First-principles data

Crystal & Space group & System & Method & Remark & Result & experiment \\
\hline
Zr2GeSiS2 & P-4m2, No. 115 & (001) plane strained biaxially by +0.8% & PET-OMat-S (machine-learned potential) & - & strain energy 1.772 meV atom⁻¹; average in-plane stress (σ_xx + σ_yy)/2 (tensile > 0) 2.014 GPa & - \\
ZnCdTe2 & P3m1, No. 156 & +1.6% strain along [1-100], no Poisson relaxation & GGA-PBE & - & electron effective mass 0.08 m_e & - \\
half-Heusler CuMgSb & - & (001) plane strained biaxially by +0.75% & GGA-PBE & - & density of states N(E) averaged over approximately E_F ± 0.2 eV 0.154 states/eV per atom; Fermi-surface average of v_F 6.535 10⁵ m/s; strain energy 0.652 meV atom⁻¹; average in-plane stress (σ_xx + σ_yy)/2 (tensile > 0) 0.779 GPa & - \\
SrS2 & I4/mcm, No. 140 & - & SevenNet-0 (machine-learned potential) & - & elastic constant C44 14.56 GPa; ν_VRH 0.341; longitudinal sound velocity v_l (polycrystalline) 4.218 km s⁻¹; transverse acoustic velocity v_T in polycrystalline form 2.071 km s⁻¹; elastic-constant Debye temperature T_D 238.8 K & - \\
wurtzite AlN & P63mc, No. 186 & - & r²SCAN & - & computed band-gap energy 4.92 eV & band gap 5.9 eV \\
Ni3PtTi4Si4 & Pm, No. 6 & - & GGA-PBEsol & - & ΔH_f -0.96 eV per atom & - \\
TaScO4 & P-4m2, No. 115 & - & LDA & without LO-TO splitting & highest Γ-point phonon frequency 695 cm^-1 & - \\
Hg5Se2Te3 & I-4m2, No. 119 & - & RPBE & - & cell volume per atom 35.7 Å^3/atom & - \\
CdZnS2 & P-4m2 & on the lattice of CdZnSe2 & GGA-PBEsol & - & softest optical mode frequency at q = 0 (negative if unstable) 72.49 cm^-1 & - \\
WC-type VN & - & uniaxial strain ∥ [1-100]: +2% & GGA-PBEsol & - & softest optical mode frequency at q = 0 (negative if unstable) 567.6 cm^-1 & - \\
SiGe & P63mc, No. 186 & - & LDA & - & softest optical mode frequency at q = 0 (negative if unstable) 54.54 cm^-1 & - \\
face-centered cubic Ag & - & - & EAM (force field) & - & cell volume per atom 17.1 Å^3/atom & volume 17.05 Å³/atom (293 K, diffraction) \\
InGe2SbS5 & - & two-dimensional crystal & SCAN & doubtful & CBM depth below vacuum 4.53 eV & - \\
CSi3 & P-4m2 & - & GGA-PBE & - & density of states N(E) averaged over approximately E_F ± 0.2 eV 0.133 states/eV per atom & - \\
AlGa3InAs5 & Imm2, No. 44 & ordered Imm2 structure with 40% unlike-atom pairs & GGA-PBEsol & - & cell volume per atom 23.8 Å^3/atom & - \\
Al2PAs & R3m, No. 160 & - & SevenNet-l3i5 (machine-learned potential) & without LO-TO splitting & highest Γ-point phonon frequency 423 cm^-1 & - \\